{"compound": "Pd4Au3In2", "space_group": "C2/m", "system": "(001) surface, 8.3 Å film", "method": "WC", "WF [eV]": 4.93}
{"compound": "BaMgAu2", "space_group": "R-3m", "method": "DFT-PBEsol", "remark": "without LO-TO splitting", "highest-frequency Γ mode without LO–TO splitting [cm⁻¹]": 255}
{"compound": "tetragonal CdCu2GeSe4", "system": "point defect Bi_{Cd}, 1 of 5 replaced", "method": "DFT (r2SCAN)", "total magnetization of the cell [μ_B]": 0.926, "maximum spin magnetic moment on a single atom [μ_B]": 0.208}
{"compound": "IrBa2O4", "space_group": "No. 123", "method": "DFT-PBEsol", "remark": "not the ground state; doubtful: the moment doesn't fit the electron count, so bands are partly filled on this k-mesh", "average DOS within approximately ±0.4 eV of the Fermi level [states/eV per atom]": 0.432, "spin polarization ratio near the Fermi energy [%]": -17.26, "maximum spin magnetic moment on a single atom [μ_B]": 1.172, "expt.": "IrBa2O4 (I4/mmm): ordered moment 0.34 μB (for Ir, muon spin rotation)"}
{"compound": "Be2MgS3", "space_group": "No. 9", "method": "DFT (r2SCAN)", "enthalpy of formation [eV/atom]": -1.32}
{"compound": "TiZrN(001)", "space_group": "No. 12", "system": "thickness t = 14.8 Å", "method": "DFT-PBEsol", "average DOS within approximately ±0.2 eV of the Fermi level [states/eV per atom]": 0.947}
{"compound": "Ni3Pd", "space_group": "No. 12", "method": "DFT (LDA)", "average DOS within approximately ±0.2 eV of the Fermi level [states/eV per atom]": 1.700, "average Fermi velocity [10⁵ m/s]": 2.311, "spin polarization ratio near the Fermi energy [%]": -79.55, "maximum spin magnetic moment on a single atom [μ_B]": 0.689}
{"compound": "LiC2HO2", "space_group": "P-1", "system": "(010) surface, 9.4 Å film", "method": "DFT-PBEsol", "E_vac − E_CBM [eV]": 3.31}
{"compound": "Pt6Hf4Cd3Mg", "space_group": "No. 6", "method": "PET-MAD-S 1.6 (machine-learned potential)", "polycrystalline shear modulus in the Voigt-Reuss-Hill approximation [GPa]": 32.08, "Young's modulus E in the Hill approximation [GPa]": 89.17, "highest Γ-point phonon frequency of the simulation cell [cm⁻¹]": 328.3, "ΔE_mix vs. R3m Mg2Hf2Pt3 and R3m Cd2Hf2Pt3 [meV atom⁻¹]": -2.609, "Voigt-Reuss-Hill Poisson ratio ν_VRH": 0.390, "longitudinal sound speed in the polycrystalline material [km/s]": 3.564}
{"compound": "Ag2La2O5", "space_group": "No. 12", "method": "DFT (r2SCAN)", "a-axis length [angstrom]": 13.16, "b lattice parameter [angstrom]": 4.236, "c lattice constant [angstrom]": 5.241}
{"compound": "MgRhNiIn", "space_group": "F-43m", "system": "neutral In-on-Ni antisite, 32-atom cell, from the pure elements", "method": "DFT-PBEsol", "ΔE_f [eV]": 1.24}
{"compound": "ReZrSe4", "space_group": "No. 12", "system": "two-dimensional crystal, 1 ML", "method": "hybrid DFT (HSE06)", "remark": "doubtful: the cells may differ in a second way, such as a distortion that only some of them made, so their differences needn't come from the stated change", "average DOS within approximately ±0.2 eV of the Fermi level [states/eV per atom]": 0.236}